{"compound": "La2AlRu3", "space_group": "R-3m", "method": "GGA-PBE", "density ρ [g/cm3]": 8.736, "average distance from each atom to its closest neighbor [Å]": 2.763, "cell parameter a [Å]": 5.683, "c-axis length [Å]": 12.40, "mean interatomic distance between ruthenium and its 6 nearest neighbouring atoms [Å]": 2.774, "mean interatomic distance between aluminum and its 6 nearest neighbouring atoms [Å]": 2.638}
{"compound": "BaAg2TiSe4", "space_group": "I222", "system": "(001) face, 8.4 Å thin film", "method": "GGA-PBEsol", "electron affinity (EA) [eV]": 4.4}
{"compound": "CuPt-type In0.5Ga0.5P", "system": "(11-20) face, 4.1 Å thin film", "method": "PET-MAD-S 1.6 (machine-learned potential)", "surface energy σ [J/m²]": 0.6}
{"compound": "ordered Mg0.5Zn0.5F2", "space_group": "I41md", "method": "LDA", "V/N [Å³/atom]": 11}
{"compound": "rock-salt YBi", "space_group": "Fm-3m", "system": "(001) surface, 15.8 Å film", "method": "GGA-PBE", "electronic DOS in a window of about ±0.2 eV centered on the Fermi energy [states/eV per atom]": 0.143}
{"compound": "ZrNbZn2", "space_group": "Amm2", "method": "GGA-PBE", "V/N [Å³/atom]": 18}
{"compound": "AgAl", "system": "(11-20) film, about 9 Å thick, with Ga for the outermost Al", "method": "PBE+D3(BJ)", "work function [eV]": 4.1}
{"compound": "Si5C3SnGe", "space_group": "Cm", "method": "GGA-PBEsol", "V/N [Å³/atom]": 15}
{"compound": "CdZrCSe", "space_group": "P3m1", "system": "Ti_Zr, site fraction 1/9", "method": "GGA-PBE", "theoretical largest energy gap near the Fermi level [eV]": 0.916, "theoretical gap between the highest occupied and lowest unoccupied levels [eV]": 0.916}
{"compound": "HfSSe", "space_group": "P21/m", "system": "atomically thin sheet, 1L nanosheet", "method": "PET-OMat-S (machine-learned potential)", "remark": "doubtful: it includes the strain energy of another functional's geometry", "enthalpy of formation [eV per atom]": -1.5}
{"compound": "MnP", "system": "film with its surfaces parallel to the (001) planes, thickness of about 9 Å, with substitution of the outermost P by Sb", "method": "GGA-PBE", "work function [eV]": 4.8}
{"compound": "ZnInAlO4", "space_group": "R3m", "system": "(11-20) face, 8.2 Å thin film", "method": "PBE+D3(BJ)", "theoretical direct band gap [eV]": 1.660}
{"compound": "TaNbAsP", "space_group": "Imm2", "system": "(010) face, 5.1 Å thin film", "method": "GGA-PBE", "average distance from each atom to its closest neighbor [Å]": 2.520, "distance between the top and bottom atomic planes of the slab [Å]": 3.422, "shortest nearest-neighbor distance [Å]": 2.462}
{"compound": "ThCr2Si2-type LaCo2P2", "method": "r²SCAN", "electronic DOS in a window of about ±0.4 eV centered on the Fermi energy [states/eV per atom]": 0.615, "near-E_F spin polarization [%]": 27.42, "largest single-site spin moment (m_max) [μ_B]": 0.552, "experimental value": "ordered moment = 0.46 μB (single crystal, for Co, 2 K, spontaneous magnetisation per Co)"}
{"compound": "Ga3Sb2P", "space_group": "Imm2", "system": "(010) surface, 18.7 Å film", "method": "r²SCAN", "average distance from each atom to its closest neighbor [Å]": 2.461, "distance between the top and bottom atomic planes of the slab [Å]": 17.17, "shortest nearest-neighbor distance [Å]": 2.335}
{"compound": "TaWMoP3", "space_group": "Amm2", "system": "(010) face, 8.1 Å thin film", "method": "GGA-PBEsol", "electronic DOS in a window of about ±0.2 eV centered on the Fermi energy [states/eV per atom]": 0.728}